Simulation summary

Formula	Symmetry	Case	Functional	Remark	Ionisation energy [eV]	lab value
diindium pentatelluride	No. 36	2D sheet, 1 ML	r2SCAN+D3(BJ)	-	5.2	-
germanium monotelluride	-	slab cut parallel to the (11-20) plane, around 8 Å in thickness	LDA	-	5.1	-
cesium chloride	-	slab cut parallel to the (110) plane, roughly 8 Å in thickness, outermost Cs sites occupied by Rb	LDA	-	5.8	-
S1 Se1 W1	-	neutral W vacancy defect (Vac_W) in a sheet, 36-site supercell	r²SCAN	doubtful	5.1	-
Ga2 S1 Se1	-	2D sheet	r²SCAN	doubtful	6.1	-
Bi1 Sb1 Se1 Te2	No. 12	2D sheet, 1 ML	PBE0@PBE	-	5.6	-
In1 N2 Sc1	No. 166	(11-20) slab, 9.9 Å thick	PBE	-	4.3	-
titanium orthosilicate	No. 44	(110) slab, 9.7 Å thick	PBEsol	-	6.2	-
TiVO4	I-4m2	(100) surface, 7.5 Å film	r²SCAN	-	4.8	-
anatase hafnia	No. 141	(110) slab, 4.2 Å thick	AM05	-	5.1	-
PbSbO2Br	I4mm	(100) surface, 7.9 Å film	PBE	-	5.5	-
HZO	No. 14	(001) slab, 8.0 Å thick	PBE	-	6.3	-
Al2 As1 In1 P2	No. 44	(100) slab, 4.0 Å thick	PBEsol	-	5.7	-
double perovskite Ba2CaMoO6	-	(110) slab, 6.0 Å thick	PBE	-	4.7	-
zinc-blende ZnS	-	(110) slab, 13.3 Å thick	PBE0@PBE	-	7.2	ionisation energy = 7.5 eV ((110) face, photoemission)
β-silicon carbide	-	(110) slab, 9.3 Å slab, dangling bonds saturated with H	PBE	-	5.1	-